Computed values

At the DFT-PBEsol level, AgLi7O4 [Cm] (remark: doubtful) shows a hole effective mass (harmonic mean over directions) of 4.681 m₀.

According to DFT-PBE, an isolated sheet of bismuth telluride (Bi2Te3) has an EA of 4.5 eV.

According to MACE-MPA-0 (machine-learned potential), Sr2ZrSnO6 [P4/m] has a modulus of rigidity (Hill average) of 83.43 GPa, an E_Hill of 208.8 GPa, an elastic stiffness coefficient c11 of 225.1 GPa, an elastic stiffness coefficient c12 of 88.51 GPa, an elastic stiffness coefficient c13 of 86.90 GPa and an elastic stiffness coefficient c33 of 292.8 GPa.

According to DFT-PBEsol, AsGa2N3 [Imm2] (in the InGa2N3 lattice) (remark: without LO-TO splitting) has a top zone-centre optical mode of 649 cm^-1.

At the DFT-r2SCAN level, Li6Fe5NiO12 [C2/m] shows a net magnetic moment μ of 1.1 μ_B/atom.

At the DFT-HSE06 level, chalcopyrite CuGaTe2 [I-42d] shows a computed smallest valence-to-conduction band gap at the same k-point of 1.373 eV. Experiment gives it a band gap of 1.23 eV (chalcopyrite).

At the rev-vdW-DF2 level, Pb2SnO3 [P21/m] (uniaxial strain ε = -1.2% along [100]) shows a hole effective mass (harmonic mean over directions) of 1.288 m₀, a strain energy of 0.361 meV atom⁻¹ and a uniaxial normal stress (compression negative) of -0.236 GPa.

At the DFT-PBEsol level, HfTiSi2 [P21/m] (-1.6% equibiaxial strain in (001)) shows a longest center-to-vertex distance in the Ti coordination polyhedron of 2.819 Å and a lattice strain Δd/d_0 of the (001) planes of 1.465 %.

According to DFT-PBEsol, CoPt4Pd3Si8 [Pm] (uniaxial strain ε = +1.2% along [100]) has an average volume per atom of 14 Å³ per atom.

At the GW (G0W0 from PBE) level, rutile MgF2 [P42/mnm] shows a computed smallest valence-to-conduction band gap at the same k-point of 11.07 eV. In experiments on it, the band gap is 12.4 eV (reflectance).

At the MACE-MPA-0 (machine-learned potential) level, LaB6 [Pm-3m] (at 4 GPa) (remark: without LO-TO splitting) shows a top zone-centre optical mode of 1279 cm^-1. As measured, LaB6 (Pm-3m) at ambient pressure has a highest zone-centre phonon of 1242 cm⁻¹ (A1g mode, Raman).

According to DFT-PBEsol, AuGaAlP3 [P3m1] has a crystallographic density D_x of 5.261 g/cm^3, an average nearest-neighbor distance of 2.350 Å, a lattice constant a of 3.820 Å, a lattice constant c of 9.657 Å and an average distance from the Au site to its 4 nearest neighbors of 2.400 Å.

At the MACE-MPA-0+D3(BJ) (machine-learned potential) level, silicon pyrophosphate (SiP2O7) [P63/m] (initial structure: P63) shows a ΔE relative to P63/m of 0.00 meV atom⁻¹.

According to MACE-MPA-0 (machine-learned potential), SnSi5Ge6 [Cm] has an average volume per atom of 23 Å³ per atom.

At the DFT-PBE level, barium monosilicide (BaSi) [Cmcm] shows a longest center-to-vertex distance in the Ba coordination polyhedron of 4.233 Å.

According to DFT-PBE, BiIn2GaS6 [R3] has a hole effective mass (harmonic mean over directions) of 0.744 m₀.

According to revPBE, NbTi3O8 [C2/m] (remark: doubtful: the run may have ended in a false, metastable or unconverged electronic or spin state) has a net magnetic moment μ of 0.0 μ_B/atom.

At the DFT-PBE level, Lu2O2S [P-3m1] (on the lattice of La2O2S) shows a CBM effective mass of 0.29 m₀.

At the PET-OMat-S (machine-learned potential) level, Si2CGe [P3m1] (remark: without LO-TO splitting) shows a top zone-centre optical mode of 678 cm^-1.

According to WC, Ca2LaSiP [P4mm] has an average DOS within approximately ±0.2 eV of the Fermi level of 0.248 states/eV per atom.

At the PBE+U level, MnCr2As2O10 [Fddd] shows a ΔE_f of -1.8 eV atom⁻¹.

According to rigid-ion Morse (force field), TiGeSi2O8 [P3m1] (pressure: 20 GPa) has an average volume per atom of 17 Å³ per atom.

According to PW91, RbLiBa2Cl6 [P4/mmm] (pressure: 3 GPa) (remark: doubtful) has a hole effective mass (harmonic mean over directions) of 4.591 m₀.

According to PBE0, In3As2Sb [I-4m2] has a computed energy gap of 0.8 eV.

At the DFT-PBEsol level, Pb2ZrSnO6 [Pmm2] (ε_biax = +3.6% in the (010) plane, all other strains zero) (remark: doubtful) shows a strain energy of 29.90 meV atom⁻¹.

According to DFT (LDA), 3R-TaSe2 [R3m] has a ρ_0λ within the basal plane of 11.87 10⁻¹⁶ Ω m² and a ρ_0λ along c of 84.60 10⁻¹⁶ Ω m².

At the DFT-PBEsol level, face-centered cubic tantalum shows an average volume per atom of 18 Å³ per atom. As measured, Ta (P-421m) has a volume of 18.34 Å³/atom (diffraction).

According to MACE-MPA-0 (machine-learned potential), PdNi2ZnSb4 [P2/m] (+3% equibiaxial strain in (100)) has an average volume per atom of 20 Å³ per atom.

According to PET-MAD-S 1.6 (machine-learned potential), CuIn4 [C2/m] (remark: doubtful: it relaxed to a cell whose proportions differ from the given one's by over 8%) has a wavenumber of the lowest-lying optical phonon at the Brillouin zone centre (negative if imaginary) of 21.02 cm^-1.

According to PET-OMat-S (machine-learned potential), LiCNi3 [Pm-3m] has a modulus of rigidity (Hill average) of 64.14 GPa, an E_Hill of 170.9 GPa, an elastic stiffness coefficient c11 of 344.3 GPa, an elastic stiffness coefficient c12 of 83.01 GPa, an elastic stiffness coefficient c44 of 38.09 GPa and a ν (Hill average) of 0.333.

According to PET-MAD-S 1.6 (machine-learned potential), Y2PICl2 [Pmmm] (remark: without LO-TO splitting) has a top zone-centre optical mode of 248 cm^-1.

According to PET-OMat-S (machine-learned potential), FeCoZnSi [F-43m] has a wavenumber of the lowest-lying optical phonon at the Brillouin zone centre (negative if imaginary) of 146.4 cm^-1.